Computed values

compound, space group, case, functional, remark, volume [Å³ per atom], experiment
orthorhombic Ag₃Cu₃Ti₂, Pmm2, (001)-plane biaxial strain: +2.4%, GGA-PBEsol, -, 14.9, -
orthorhombic Li₂GeTe₃, Imm2, -, GGA-PBEsol, -, 29.5, -
monoclinic SnGe₄S₅, C2/m, -, SevenNet-l3i5 (machine-learned potential), -, 21.3, -
triclinic C₁₆H₂₂Br₆F₂N₂Sn, P-1, -, r2SCAN+D3(BJ), -, 12.3, "volume 12.91 Å³/atom (296 K, diffraction)"
tetragonal SnTiBa₂O₆, P4/mmm, -, LDA, -, 13.0, -
Cu2ZnTiS4, Pmn21, -, r²SCAN, -, 18.9, -
rhombohedral Cr₂VAl₂N₅, R3m, -, MACE-MPA-0 (machine-learned potential), -, 8.6, -
tetragonal Pd₅CoSi₃, I-4m2, -, BEEF-vdW, -, 15.3, -
monoclinic NiTa₅, C2/m, -, r²SCAN, -, 16.9, -
padmaite (BiPdSe), -, -, GGA-PBEsol, -, 22.1, -
SiSSe, P2221, -, MACE-MPA-0+D3(BJ) (machine-learned potential), -, 23.3, -
trigonal Ru₃Mo₂, P3m1, uniaxial strain ∥ [0001]: -0.75%, GGA-PBEsol, -, 14.1, -
monoclinic Co₄AsP₃S₄, Cm, -, GGA-PBEsol, -, 13.4, -
monoclinic Ti₂P₂O₉, P2₁/c, uniaxial strain ∥ [010]: -1.6%, r²SCAN, -, 14.8, unstrained Ti2P2O9 (P-1): volume 14.88 Å³/atom (diffraction)
Ni7Cu2, P-31m, at 8 GPa, GGA-PBEsol, -, 10.2, -
tetragonal MoCr₄Ta₅, P4/mmm, -, r²SCAN, -, 15.1, -
trigonal Zn₄Cd₂S₅Te, P3, -, Stillinger-Weber (force field), -, 22.8, -
tetragonal SnCo₂Zr₂, P4/mbm, uniaxial strain ∥ [001]: -1.5%, GGA-PBEsol, -, 16.3, -
monoclinic C₂₆H₁₂Cl₄GaS₁₄, P2₁/m, -, rVV10, -, 15.2, "volume 15.65 Å³/atom (296 K, diffraction)"
Ta2Co2SiGe, Pm, -, r²SCAN, -, 14.2, -
imiterite HgAg₂S₂, -, -, GGA-PBEsol, -, 19.7, volume 20.34 Å³/atom (diffraction)
cubic CuCoAgW, F-43m, -, r²SCAN, doubtful, 14.0, -
monoclinic NiK₄O₄, C2/m, spin polarization neglected, GGA-PBEsol, -, 17.1, -
AuCuBi2O2Se2, P-4m2, -, MACE-MPA-0 (machine-learned potential), -, 18.7, -